Calculated properties

trigonal Hf3W2Se9Te in #156 by HSE06 (remark: doubtful: it includes the strain energy of another functional's geometry) => E_form -0.92 eV/atom
Ti3CrGe4 in R-3m by PBEsol => N(E) within ~0.2 eV of EF 0.459 states/eV per atom, spin polarisation near the Fermi level 13.67 %, largest single-site spin moment (m_max) 2.075 Bohr magnetons
Zr3TiAs4 in P3m1, at 7.5 GPa by PBEsol => N(E) within ~0.2 eV of EF 0.305 states/eV per atom
Al3N2As in I-4m2, -1.5% biaxial strain in the (001) plane by PBEsol => volume 13.6 A^3/atom
monoclinic ReSnTeS2Se in #8, (010)-plane biaxial strain: -3% by PBEsol => N(E) within ~0.4 eV of EF 0.415 states/eV per atom, E_strained − E_unstrained 12.05 meV per atom, average in-plane normal stress (+ tensile, − compressive) -2.944 GPa
Co5AgCu in I4mm by r2SCAN => E_form 0.18 eV/atom
rhombohedral Ag3Pd3Sn2 in #160 by LAK => N(E) within ~0.2 eV of EF 0.331 states/eV per atom
ScTiNi in Pnma by HSE06 => computed bandgap 0.00 eV
Ni2Cu in P-3m1, +1.5% biaxial strain in the (0001) plane by PBEsol => magnetic moment per atom 0.29 μ_B/atom
orthorhombic Ti3VO8 in #21, -2.25% biaxial strain in (100), no Poisson relaxation by r2SCAN => magnetic moment per atom 0.08 μ_B/atom
orthorhombic Sc3Hf2TaPt6 in #65 by PBEsol (remark: without LO-TO splitting) => highest phonon wavenumber at q = 0 (without LO–TO splitting) 284 cm^-1
monoclinic Nb2HfO6 in #15 by r2SCAN => volume 12.0 A^3/atom
tetragonal CaWMnP2 in #119, uniaxial [100] strain of +1% by PET-OMat-S (machine-learned potential) => E_strained − E_unstrained 0.304 meV per atom, axial stress under uniaxial loading (tensile positive) 0.465 GPa
PuPt2 in Fd-3m by HSE06 => spin polarisation near the Fermi level 54.74 %, largest single-site spin moment (m_max) 5.098 Bohr magnetons
tetragonal HfPt7 in #139 by GFN1-xTB (tight binding) => volume 18.2 A^3/atom
monoclinic ordered PbCdS0.5Se1.5 in #8 by PBEsol => E_form -0.51 eV/atom
post-perovskite Fe2O3 in Cmcm, -2.4% biaxial strain in the (001) plane, other dimensions held by PBEsol (remark: doubtful) => E_strained − E_unstrained 19.41 meV per atom, average in-plane normal stress (+ tensile, − compressive) -15.64 GPa
orthorhombic Fe2TlTe3 in #63, up-up-down-down spin configuration by r2SCAN => N(E) within ~0.4 eV of EF 0.433 states/eV per atom, largest single-site spin moment (m_max) 2.574 Bohr magnetons
rhombohedral V8Ga4BC3 in #160, (0001)-plane biaxial strain: -0.8% by PBEsol => volume 11.7 A^3/atom
inverse Heusler Ti2FeGa in F-43m, +2.4% uniaxial strain along [111] by r2SCAN => volume 13.8 A^3/atom
Co3Ga2In2 in R-3m, -0.75% biaxial strain in the (10-10) plane by PET-OMat-S (machine-learned potential) => E_strained − E_unstrained 1.047 meV per atom, average in-plane normal stress (+ tensile, − compressive) -1.401 GPa
rhombohedral AgLuS2 in #166 by LDA (remark: doubtful) => effective mass of electrons 0.89 m₀
orthorhombic LiNCO in #63 by MACE-MPA-0+D3(BJ) (machine-learned potential) (remark: doubtful: it relaxed to a cell whose proportions differ from the given one's by over 8%) => E_form -1.07 eV/atom
orthorhombic TiAl2 in #63 by PBEsol => volume 15.8 A^3/atom; vs experiment: TiAl2 (Cmmm): volume = 16.09 Å³/atom (diffraction)